Q: What does HSE give for Ce2SnPbO6 [R3, no. 146]?
A: The calculated min. direct gap is 2.587 eV.

Q: What does LDA give for hafnium dioxide (HfO2) [P4_2/nmc, no. 137] (+2% biaxial strain in the (001) plane)?
A: The calculated min. direct gap is 4.218 eV.
In the lab, unstrained HfO2 (phase not stated) shows a smallest direct gap of 5.9 eV.

Q: What does HSE03 give for TiS2 [P-3m1] (on the lattice of ZrS2)?
A: The calculated min. direct gap is 0.824 eV.

Task: estimate the GGA-PBE result for ordered ZnGa1.5Al0.5O4 [R-3m, no. 166].
Answer: calculated min. direct gap 2.991 eV

Q: What does PBE0 give for AlN [F-43m] (on the lattice of GaN)?
A: The calculated min. direct gap is 5.620 eV.
Measurements on AlN (F-43m) find a smallest direct gap of 5.93 eV (film, spectroscopic ellipsometry).

Q: What does HSE give for ordered Ti0.5Zr0.5O2 [R-3m, no. 166]?
A: The calculated min. direct gap is 3.378 eV.
In the lab, Ti0.5Zr0.5O2 (alloy, Pbcn) shows a band gap of 3.65 eV (diffuse reflectance at room temperature).

Q: What does WC give for MgPbO2 [P4/nmm, no. 129] (+1.6% uniaxial strain along [001], other dimensions held)?
A: The calculated min. direct gap is 1.804 eV.

Task: estimate the r²SCAN result for ordered Ga0.6Al0.4As0.8Sb0.2 [R3m, no. 160].
Answer: calculated min. direct gap 0.401 eV

Q: What does HSE03 give for La3Au3As4 [I-43d, no. 220]?
A: The calculated min. direct gap is 1.059 eV.

Task: estimate the r²SCAN+rVV10 result for demicheleite-(Cl) (bismuth sulfide chloride).
Answer: calculated min. direct gap 2.152 eV
In experiments on it, the band gap is 1.89 eV (SbSI type).

Q: What does r²SCAN give for MgF2 [Pa-3]?
A: The calculated min. direct gap is 7.967 eV.
In the lab, MgF2 (P42/mnm) shows a band gap of 12.4 eV (reflectance).

Q: What does GW (G0W0 from LDA) give for ZnTe [F-43m]?
A: The calculated min. direct gap is 1.740 eV.
In the lab, it shows a band gap of 2.3 eV (zincblende).

Task: estimate the HSE06@PBE result for a 2D sheet of zirconium nitride bromide (ZrNBr) (-2% biaxial strain in its plane).
Answer: calculated min. direct gap 3.366 eV

Task: estimate the HSE06@PBE result for LiGaAsCl [I2_12_12_1, no. 24] (-2% biaxial strain in the (010) plane).
Answer: calculated min. direct gap 1.876 eV

Q: What does HSE03 give for a 2D sheet of antimony(III) selenide (Sb2Se3)?
A: The calculated min. direct gap is 1.207 eV.

Task: estimate the PBEsol0 result for HfTi2O6 [C222, no. 21] (at 2 GPa).
Answer: calculated min. direct gap 6.251 eV

Q: What does r²SCAN give for La2NAs [P3m1, no. 156]?
A: The calculated min. direct gap is 1.492 eV.

Q: What does HSE06@PBE give for zincblende indium(III) phosphide?
A: The calculated min. direct gap is 1.114 eV.
In the lab, InP (F-43m) shows a band gap of 1.35 eV (sphalerite, at Γ).

Task: estimate the HSEsol result for TaNbO5 [Pm, no. 6] (+2% uniaxial strain along [001]).
Answer: calculated min. direct gap 4.211 eV

Q: What does HSE06@PBE give for NaBH8O7 [P-1, no. 2] (+2% biaxial strain in the (001) plane)?
A: The calculated min. direct gap is 6.267 eV.

Q: What does HSE06@PBE give for Rb5PH2 [P4/mmm]?
A: The calculated min. direct gap is 1.004 eV.

Q: What does LDA give for hexagonal trisodium antimonide (+2.4% biaxial strain in the (11-20) plane, other dimensions held)?
A: The calculated min. direct gap is 0.217 eV.
In experiments on Na3Sb (hexagonal, P63/mmc), the band gap is 1.1 eV (n-type photocathode).

Task: estimate the HSE06@PBE result for Cd3BeS3Se [R3m] (+1.5% shear strain between [1-100] and [11-20]).
Answer: calculated min. direct gap 2.381 eV

Q: What does revPBE give for Mg2SnGeO6 [R3]?
A: The calculated min. direct gap is 3.227 eV.

Task: estimate the WC+SOC result for B2 caesium bromide.
Answer: calculated min. direct gap 3.950 eV
Experiment gives CsBr (Pm-3m) a band gap of 7.3 eV.

Task: estimate the r²SCAN+SOC result for BaSrHfSnO6 [Pmmm] (+0.8% uniaxial strain along [010]).
Answer: calculated min. direct gap 4.304 eV

Task: estimate the HSE result for a 2D sheet of ordered GeS1.5Se0.5 (remark: doubtful: the step to a band edge, which was taken from another method's bands, may not hold here).
Answer: calculated min. direct gap 1.056 eV

Q: What does GW (G0W0 from PBE) give for ordered Sn0.75Si0.25O2 [R-3, no. 148]?
A: The calculated min. direct gap is 2.514 eV.

Q: What does rVV10 give for Hf3SnS8 [P-3m1]?
A: The calculated min. direct gap is 1.609 eV.

Task: estimate the HSE03 result for Li4TiO4 [Cmcm] (+1% uniaxial strain along [001]) (remark: doubtful: the step to a band edge, which was taken from another method's bands, may not hold here).
Answer: calculated min. direct gap 6.087 eV

Task: estimate the GW (G0W0 from PBE) result for SnPtS4 [P2/m] (-0.75% biaxial strain in the (001) plane).
Answer: calculated min. direct gap 1.790 eV

Q: What does WC give for hexagonal boron nitride (+1.5% biaxial strain in the (0001) plane)?
A: The calculated min. direct gap is 3.348 eV.
Experiment gives BN (hexagonal layered, P63/mmc) a smallest direct gap of 6.36 eV (film, 300 K, photocurrent excitation spectroscopy).